Calculated properties

According to rev-vdW-DF2, MoW2TaSe8 (No. 25) has a formation energy per atom of -0.6 eV/atom.
According to WC, antiperovskite AlMn3C (No. 221) (constrained to the Mn3GaC lattice) has a total magnetic moment per atom of 0.7 μ_B/atom. In the lab, AlMn3C (Pm-3m) shows a net moment of 0.72 μB/atom (extrapolated to 0 K, from the saturation magnetisation, on an induction-melted alloy).
At the DFT-PBEsol level, orthorhombic BaH2 (-1.2% strain applied along the [100] axis) (remark: without LO-TO splitting) shows a highest phonon wavenumber at q = 0 (without LO–TO splitting) of 970 1/cm.
According to DFT-PBE, Ta2Cr3CN4 (P3m1) has a mean density of states in a window of roughly ±0.2 eV centred on EF of 0.504 states/eV per atom, a spin polarization near EF of 30.72 % and a maximum spin magnetic moment on a single atom of 0.534 μ_B.
According to PW91, Al8Co4Hf (No. 139) has a mean density of states in a window of roughly ±0.4 eV centred on EF of 0.627 states/eV per atom.
According to SevenNet-l3i5+D3(BJ) (machine-learned potential), Cu2GaAlO4 (P2/m) has a B0 of 164 GPa.
According to DFT (LDA), Hf2CTe2 (I4/mmm) (remark: doubtful) has a mean density of states in a window of roughly ±0.2 eV centred on EF of 0.242 states/eV per atom.
According to SevenNet-l3i5 (machine-learned potential), TiO2 (P42/nmc) (remark: doubtful: the cell is unstable against strain in DFT) has an elastic tensor component C11 of 213.5 GPa, an elastic tensor component C12 of 334.0 GPa, an elastic tensor component C13 of 68.68 GPa, an elastic tensor component C33 of 136.5 GPa and an elastic tensor component C44 of -150.0 GPa.
At the DFT-PBE level, TaNb3VN5 (Cm) (-3.6% biaxial strain in the (001) plane, other dimensions held) shows a mean density of states in a window of roughly ±0.2 eV centred on EF of 0.136 states/eV per atom.
At the DFT-PBE level, Co3Rh (No. 187) shows a mean density of states in a window of roughly ±0.2 eV centred on EF of 1.045 states/eV per atom, a mean Fermi velocity ⟨vF⟩ of 3.199 10⁵ m/s, a spin polarization near EF of -43.35 % and a maximum spin magnetic moment on a single atom of 1.775 μ_B.
According to DFT-HSE06, a two-dimensional crystal of PtSnS2Se2 (strained +2.4% along both in-plane axes) has an ionisation energy of 6.3 eV.
According to DFT-PBEsol, Sr2Cu3O4Br2 (I4/mmm) (remark: doubtful) has a total magnetic moment per atom of 0.1 μ_B/atom.
At the DFT-PBE level, α-Li3N (-1% equibiaxial strain in (0001)) (remark: doubtful) shows a lowest zone-centre optic mode frequency (negative when imaginary) of -87.31 1/cm, an average high-frequency dielectric constant of 5.881 and a long-wavelength index of refraction (isotropic average) of 2.425. In the lab, unstrained Li3N (P6/mmm) shows a refractive index of 2.12 (at 589 nm, only one index listed).
At the DFT-PBEsol level, Sc2InN3 (P-3m1) shows a calculated energy gap of 1.0 eV.
At the PET-OMAD-S (machine-learned potential) level, Ge3C5 (No. 215) (constrained to the Si3C5 lattice) (remark: without LO-TO splitting) shows a highest phonon wavenumber at q = 0 (without LO–TO splitting) of 938 1/cm.
According to DFT-PBEsol, Os2ThB2 (No. 70) (+1% equibiaxial strain in (010)) (remark: without LO-TO splitting) has a highest phonon wavenumber at q = 0 (without LO–TO splitting) of 795 1/cm.
At the HSE06@PBE level, AgNa2I3 (No. 164) shows a calculated Eg^dir of 3.592 eV.
According to DFT-PBE, Al2InSb2As (No. 44) (remark: doubtful: it includes the strain energy of another functional's geometry) has a formation energy per atom of -0.2 eV/atom.
At the DFT-PBEsol level, CuTa (No. 12) shows a formation energy per atom of 0.3 eV/atom.
According to DFT-HSE06, a sheet of WS2 has a calculated Eg^dir of 2.584 eV.
According to DFT-PBEsol, MoLiRb2F6 (No. 225) (constrained to the Cs2LiMoF6 lattice) has a maximum spin magnetic moment on a single atom of 2.510 μ_B.
According to DFT-PBEsol, Sn2Si4C5Ge (No. 6) (-2.4% strain applied along the [100] axis) has an atomic volume of 13 Å³ per atom.
According to CHGNet 0.3.0+D3(BJ) (machine-learned potential), ZrCe2O6 (No. 164) has an atomic volume of 13 Å³ per atom.
According to DFT-r2SCAN, Sn2GeSe3 (No. 164) ([11-20], [0001] shear strain component = +1.5%) has a strain energy of 0.946 meV atom⁻¹ and a shearing stress of 0.796 GPa.
At the DFT-r2SCAN level, TiHfO4 (No. 7) (+1.5% strain applied along the [001] axis) shows a hole effective mass (harmonic mean over directions) of 1.199 m0, a strain energy of 2.328 meV atom⁻¹ and a uniaxial stress σ (positive in tension) of 4.908 GPa.
According to r²SCAN+rVV10, Al4PtCoCu2 (No. 65) (remark: doubtful: it includes the strain energy of another functional's geometry) has a formation energy per atom of -0.5 eV/atom.
According to DFT-PBEsol, Gd2O2Se (No. 164) (under uniaxial strain of +1.5% in the [0001] direction, other dimensions fixed) has a calculated energy gap of 1.2 eV. In experiments on unstrained Gd2O2Se (P-3m1), the band gap is 3.6 eV (powder).
At the DFT-PBEsol level, Mo2LiNaO4 (No. 12) (-1.6% equibiaxial strain in (100)) shows a strain energy of 7.544 meV atom⁻¹ and a mean in-plane stress (negative in compression) of -7.321 GPa.
At the DFT-PBEsol level, NbTiN2 (No. 187) (2 GPa) shows a cell parameter a of 2.929 Å, a length of lattice vector c of 5.286 Å, a mass density of 7.136 g/cm³, a mean NN distance of 2.138 Å and a mean distance d_avg of the 6 nearest atoms from the Nb site of 2.162 Å.
At the SevenNet-l3i5 (machine-learned potential) level, Hf2InAuO6 (No. 123) shows an atomic volume of 14 Å³ per atom.
At the DFT-PBE level, rock-salt LiBr shows a B0 of 26 GPa. Experiment gives it a bulk modulus of 24.3 GPa (piston volume).
According to DFT-PBEsol, β-GaNi has an atomic volume of 12 Å³ per atom. When it is measured, the volume is 12.02 Å³/atom (diffraction).